Simulation summary

| Compound | Symmetry | Case | Method | Volume [Å³ per atom] | observed |
|---|---|---|---|---|---|
| Cd2MgO6Te | Fm-3m, #225 | - | DFT (PBE) | 12.2 | - |
| Co2GdGeSn | I4mm, #107 | - | DFT (PBE) | 17.9 | - |
| CrMgO4 | I41/amd, #141 | - | MACE-MPA-0 (machine-learned potential) | 12.0 | CrMgO4 (Cmcm): volume = 11.78 Å³/atom (diffraction) |
| clinoenstatite-type GeMgO3 | - | - | MACE-MPA-0 (machine-learned potential) | 11.3 | volume = 10.88 Å³/atom (293 K, diffraction) |
| Pb3Sn3S5Se | Cm | -4.5% biaxial strain in the (001) plane | PET-OMat-S (machine-learned potential) | 25.9 | - |
| Ba2O6SnZr | P4/mmm, #123 | - | RPBE | 15.4 | - |
| Si4Ti3W | Pmm2, #25 | at 6 gigapascals | r2SCAN meta-GGA | 14.2 | - |
| GePt2SiTi2 | P-4m2, #115 | (001) biaxial strain, ε = +0.75% | DFT (PBEsol) | 17.0 | - |
| HfNZr | Cmmm, #65 | (100) biaxial strain, ε = -2.4% | DFT (PBE) | 15.3 | - |
| CaZnF4 | I41/amd | - | DFT (PBE) | 12.4 | CaZnF4 (I41/a): volume = 13.00 Å³/atom (diffraction) |
| AlBiO3 | R3m, #160 | at 7.5 gigapascals | DFT (PBE) | 10.8 | - |
| Cu | - | - | r2SCAN meta-GGA | 11.5 | volume = 11.83 Å³/atom (diffraction) |
| O2Ti | Fd-3m, #227 | - | GFN1-xTB (tight binding) | 21.2 | O2Ti (P42/mnm): volume = 10.38 Å³/atom (diffraction) |
| InN2Sc | R-3m, #166 | - | DFT (PBEsol) | 12.0 | - |
| CoNiSi4 | R-3m, #166 | -1.6% uniaxial deformation along [0001] | DFT (PBE) | 12.9 | - |
| BaTe6Zr | Amm2, #38 | (001) biaxial strain, ε = -1.5% | PBE+D3(BJ) | 29.7 | - |
| GeRu2 | P63/mmc, #194 | at 4.5 gigapascals | DFT (PBEsol) | 13.5 | - |
| NiPd | Pm-3m, #221 | - | MEAM (force field) | 13.1 | - |
| GeSiW | I4mm, #107 | (001) biaxial strain, ε = +2% | DFT (PBE) | 15.0 | - |
| Ge5SeTe4 | I4/mmm, #139 | - | rev-vdW-DF2 | 26.8 | - |
| GePdPt7Si7 | Pm, #6 | (001) biaxial strain, ε = +3% | PET-MAD-S 1.6 (machine-learned potential) | 15.7 | - |
| AlInN2Ti4 | P-6m2, #187 | - | r2SCAN meta-GGA | 13.7 | - |
| AuCoSn2 | Imm2 | - | DFT-LDA | 18.6 | - |
| O6Pb2SnTi | I4mm, #107 | at 6 gigapascals | r²SCAN+rVV10 | 12.4 | - |
| AlAs5Ga2In2 | R3m, #160 | (0001) biaxial strain, ε = +1% | GFN1-xTB (tight binding) | 24.8 | - |
| B20 RuSi | - | - | MACE-MPA-0 (machine-learned potential) | 13.2 | - |
| CsCl-type HgLi | - | - | DFT (PBE) | 17.2 | volume = 17.76 Å³/atom (diffraction) |
| Hf5N6Nb | C2/m, #12 | (001) biaxial strain, ε = +0.75% | PET-OMat-S (machine-learned potential) | 11.7 | - |
| HfMg4O8Ti | C2/m, #12 | - | r²SCAN+rVV10 | 11.1 | - |
| orthorhombic PtSi | Pnma | +1% biaxial strain in the (001) plane | SevenNet-0 (machine-learned potential) | 15.6 | unstrained PtSi (Pnma): volume = 14.79 Å³/atom (diffraction) |
| β-P4S5 | - | -0.75% uniaxial deformation along [001] | PET-OMAD-S+D3(BJ) (machine-learned potential) | 19.6 | unstrained P4S5 (P21/m): volume = 23.20 Å³/atom (diffraction) |
| Al4MgO8Zn | F-43m, #216 | (111) biaxial strain, ε = +2% | DFT (PBE) | 10.0 | - |